| Formula | Space group | Case | Functional | Remark | Result | experimental value |
|---|---|---|---|---|---|---|
| MgPt2Ni | Cmmm | +6.75% shear strain between [010] and [100] | DFT-r2SCAN | - | average nearest-neighbor distance 2.610 angstrom; minimum first-shell coordination distance d_min of Mg 2.610 angstrom; longest Mg–neighbour distance in the first coordination sphere 2.821 angstrom | - |
| Y2NBi | P4/nmm, no. 129 | ε_biax = +2% in the (110) plane | PET-OMAD-S (machine-learned potential) | - | energy relative to the unstrained structure 9.489 meV atom⁻¹; average of the two in-plane principal stresses (tension taken as positive) 3.190 GPa | - |
| InMoTaC | P-3m1, no. 164 | - | DFT-r2SCAN | - | mean density of states in a window of roughly ±0.2 eV centred on E_F 0.503 states/eV per atom | - |
| CdZnI4 | P222_1, no. 17 | - | DFT-PBEsol | - | minimum optical phonon frequency ω_min at the Γ point (imaginary modes negative) 22.07 cm-1; ⟨ε_∞⟩ 4.492; direction-averaged n(0) 2.119 | - |
| RuC4O4 | Ibam | - | rVV10 | - | minimum optical phonon frequency ω_min at the Γ point (imaginary modes negative) 43.85 cm-1 | - |
| 3C-SiC | - | ε_biax = +1% in the (111) plane | MACE-MPA-0 (machine-learned potential) | without LO-TO splitting | highest-frequency Γ mode without LO–TO splitting 738 cm-1 | unstrained SiC (3C (zinc blende), F-43m): highest zone-centre phonon = 797.5 cm⁻¹ (292 K, FTIR reflectance) |
| InAl3P4 | Amm2 | at 6 GPa | WC | - | theoretical energy gap 1.13 eV | - |
| CdSnSe2 | P6_3mc, no. 186 | - | DFT-r2SCAN | doubtful: it includes the strain energy of another functional's geometry | E_form -0.42 eV atom⁻¹ | - |
| Fe2YS3 | P-3m1, no. 164 | - | DFT-PBEsol | not the ground state | elastic stiffness c13 73.65 GPa; elastic stiffness c33 131.0 GPa; elastic stiffness c44 40.99 GPa; maximum site-projected spin moment 3.188 Bohr magnetons; Poisson's ratio ν_H in the Hill approximation 0.348; aggregate compressional wave velocity V_P 5.160 km s⁻¹ | - |
| CuSr2 | I4/mmm, no. 139 | - | DFT-r2SCAN | - | ρ_calc 3.770 g/cm³; average nearest-neighbor distance 3.266 angstrom; lattice constant a 3.842 angstrom; c lattice constant 14.25 angstrom; ⟨d⟩ from the Cu site to its 8 NNs 3.266 angstrom | - |
| chalcopyrite MgSiP2 | - | [100] axis strained uniaxially by +3% | MS-PBEl | - | theoretical smallest valence-to-conduction band gap at the same k-point 1.619 eV | unstrained MgSiP2 (chalcopyrite, I-42d): band gap = 2.34 eV (UV-vis-NIR transmittance) |
| ZnRhMg | I4mm, no. 107 | - | DFT-PBEsol | - | E_form -0.38 eV atom⁻¹ | - |
| MnP-type NiSi | Pnma | +4.5% biaxial strain in the (001) plane | HSE12s | doubtful: it relaxed to a cell whose proportions differ from the given one's by over 8% | atomic volume 12.3 A^3/atom | unstrained NiSi (Pnma): volume = 12.10 Å³/atom (diffraction) |
| TaO | P4/nmm | -1.2% uniaxial strain along [001] | DFT-r2SCAN | - | mean density of states in a window of roughly ±0.2 eV centred on E_F 0.608 states/eV per atom; mean Fermi speed 4.194 10⁵ m/s | - |
| GeSiO4 | I4_1md, no. 109 | uniaxial [110] strain of +2%, laterally clamped | DFT-r2SCAN | - | energy relative to the unstrained structure 3.844 meV atom⁻¹; axial stress under uniaxial loading (tensile positive) 7.071 GPa | - |
| GaAl2InBAs5 | Cm, no. 8 | (001) in-plane biaxial strain of +3%, no out-of-plane cell relaxation | DFT-r2SCAN | without LO-TO splitting | highest-frequency Γ mode without LO–TO splitting 556 cm-1 | - |
| Au2PtTi | Cmcm, no. 63 | - | SOGGA11 | - | atomic volume 16.3 A^3/atom | - |
| Co2W | Immm, no. 71 | - | PET-OMat-S (machine-learned potential) | - | minimum optical phonon frequency ω_min at the Γ point (imaginary modes negative) 134.5 cm-1 | - |
| MgNi2In | P63/mmc | - | DFT (LDA) | doubtful: it includes the strain energy of another functional's geometry | relative energy vs. the Fm-3m polymorph 28.99 meV atom⁻¹ | - |
| Sc3N2S | Immm, no. 71 | - | DFT-PBEsol | - | atomic volume 13.1 A^3/atom | - |
| NbWC2 | Pmm2, no. 25 | - | r2SCAN+rVV10 | - | atomic volume 10.9 A^3/atom | - |
| SnZrBa2N4 | I-4, no. 82 | - | optB88-vdW | - | bulk modulus 78 GPa | - |
| AuCdSr2 | Amm2, no. 38 | fixed Sr2MgAu cell | DFT-r2SCAN | - | theoretical energy gap 0.00 eV | - |
| Ca2Ge | Fm-3m | +1.5% biaxial strain in the (001) plane | LC-ωPBE | - | theoretical smallest valence-to-conduction band gap at the same k-point 5.035 eV | - |
| In2TeSe | P-6m2, no. 187 | - | optPBE-vdW | - | G_H 10.73 GPa; aggregate Young's modulus Y (VRH) 27.29 GPa; elastic stiffness c11 49.49 GPa; elastic stiffness c12 16.95 GPa; elastic stiffness c13 8.97 GPa; elastic stiffness c33 24.51 GPa | - |
| PtMgH4 | Immm, no. 71 | - | DFT-PBEsol | - | mean density of states in a window of roughly ±0.2 eV centred on E_F 0.011 states/eV per atom; G_H 24.38 GPa; aggregate Young's modulus Y (VRH) 61.21 GPa; Poisson's ratio ν_H in the Hill approximation 0.256; aggregate compressional wave velocity V_P 3.376 km s⁻¹; polycrystalline shear wave velocity 1.935 km s⁻¹ | - |
| SnTl2ZnAs4 | I-42m, no. 121 | fixed ZnIn2SnAs4 cell | DFT-r2SCAN | - | minimum optical phonon frequency ω_min at the Γ point (imaginary modes negative) 38.47 cm-1 | - |
| ZnPt3Ca2 | R-3m, no. 166 | - | DFT-HSE06 | without LO-TO splitting | highest-frequency Γ mode without LO–TO splitting 238 cm-1 | - |
| Cu2BeGeSeS3 | Cm, no. 8 | - | DFT-r2SCAN | - | average distance d_avg from S to the 4 nearest atoms 2.237 angstrom; average distance d_avg from Se to the 4 nearest atoms 2.366 angstrom | - |
| SrGaH5 | P21 | - | DFT (LDA) | - | E_form -0.43 eV atom⁻¹ | - |
| CdZn3Se3Te | R3m | - | vdW-DF2 | - | G_H 17.18 GPa; aggregate Young's modulus Y (VRH) 45.15 GPa; elastic stiffness c11 69.26 GPa; elastic stiffness c12 30.48 GPa; elastic stiffness c13 23.95 GPa | - |
| AlGa2Ta | I-4m2, no. 119 | - | DFT-PBEsol | without LO-TO splitting | highest-frequency Γ mode without LO–TO splitting 296 cm-1 | - |